First-principles data

crystal, symmetry, system, expt., functional, remark, V/N [Å^3/atom]
PdPt5Ag2, Immm, -0.8% uniaxial deformation along [001], -, rMS-RPBEl, -, 15
ZrHfPt, P4/nmm, -, -, r²SCAN, -, 20
AcAg2BS4, I222, -, -, HSE, doubtful, 20
cubic calcium metastannate, -, -, volume = 10.97 Å³/atom (diffraction), LDA, -, 13
IrIn2, I4/mcm, -, -, HSE, -, 20
Pb2HgZnTe4, Pmm2, -, -, LDA, doubtful: it relaxed to a cell whose proportions differ from the given one's by over 8%, 35
fcc platinum, -, +0.5% (110) biaxial strain, unstrained Pt (Fm-3m): volume = 15.08 Å³/atom (diffraction), HSE, -, 15
Sr2TeH2, I4/mmm, -, -, PET-MAD-S 1.6 (machine-learned potential), -, 22
AlGaSb2O8, P2, +1% biaxial strain in the (001) plane, -, GGA-PBEsol, -, 10
WSe3 (tungsten triselenide), P21/c, -, -, GGA-PBEsol, -, 22
NiAs-type magnesium selenide, P63/mmc, -0.75% (0001) biaxial strain, -, MS0, -, 20
BaAu2Ga2, I4/mmm, -, -, GGA-PBEsol, -, 22